crystal	space group	system	functional	remark	result	experiment
Ag$_5$CdAl$_2$	Pmm2	-	DFT (PBEsol)	-	ρ 8.799 g/cm3; average nearest-neighbor distance ⟨d$_{NN}$⟩ 2.804 angstrom; a 4.616 angstrom; b lattice parameter 5.825 angstrom; c-axis lattice parameter 4.953 angstrom; mean distance between the aluminum site and the 12 closest atoms 2.864 angstrom	-
ordered In$_{0.5}$Ga$_{0.5}$N	P$\bar{4}$m2	-	SevenNet-0 (machine-learned potential)	-	bulk modulus B$_0$ 140 GPa	-
LuScTa$_2$O$_8$	P2	-	DFT-LDA	-	calculated bandgap energy 4.0 eV	-
hexagonal InMnO$_3$	P6$_3$cm	-	PBE+U	-	a 6.007 angstrom; c-axis lattice parameter 11.62 angstrom	a = 5.891, c = 11.48 Å (hexagonal)
PbGe2SiO8	C2	-	DFT (PBE)	-	mean atomic volume 16 A^3/atom	-
RbNaS	P4/nmm	-	PET-MAD-S 1.6 (machine-learned potential)	-	ΔH$_f$ -1.3 eV/atom	-
bcc Fe	Im-3m	-	DFT (PBE)	-	net magnetic moment μ 2.2 μ_B/atom	saturation moment per atom 2.22 μB (magnetization)
Cs$_3$TaO$_8$	I$\bar{4}$2m	-	r2SCAN meta-GGA	-	mean atomic volume 19 A^3/atom	-
Ni	Fm-3m	-	SCAN	-	density of states within about 0.2 eV of the Fermi energy 1.194 states/eV per atom; avg. Fermi velocity v$_F$ 3.612 10⁵ m/s; spin polarization near the Fermi level -76.24 %; maximum spin magnetic moment on a single atom 0.734 Bohr magnetons	ordered moment 0.6 μB (fcc, for Ni, 0 K, neutron diffraction)
rock-salt RbCl	-	at 0.5 GPa	r2SCAN meta-GGA	without LO-TO splitting	highest phonon wavenumber at q = 0 (without LO–TO splitting) 127 1/cm	RbCl (Fm-3m): highest zone-centre phonon 118 cm⁻¹ (film, far-infrared transmission)
CdAl$_2$CGe	P3m1	on the lattice of MgAl2CGe	WC	-	density of states within about 0.2 eV of the Fermi energy 0.216 states/eV per atom	-
Nb$_2$SnMoS$_8$	-	2D sheet, +3.2% uniaxial strain along a shortest lattice vector	RPBE	-	calculated bandgap energy 0.0 eV	-
MgAl$_2$SiO$_6$	P$\bar{3}$m1	-	r2SCAN0	-	calculated lowest direct band-gap energy E$_{dir}$ 4.356 eV	-
wurtzite MgTe	P63mc	-3.6% biaxial strain in the (0001) plane, other dimensions held	DFT (PBEsol)	-	strain energy E$_s$ 24.21 meV atom⁻¹; mean in-plane stress (negative in compression) -3.440 GPa	-
olivine LiFeAsO4	Pnma	-	r2SCAN meta-GGA	-	net magnetic moment μ 0.0 μ_B/atom	-
TiC	P6$_3$/mmc	-	DFT (PBEsol)	-	density of states within about 0.2 eV of the Fermi energy 0.134 states/eV per atom	-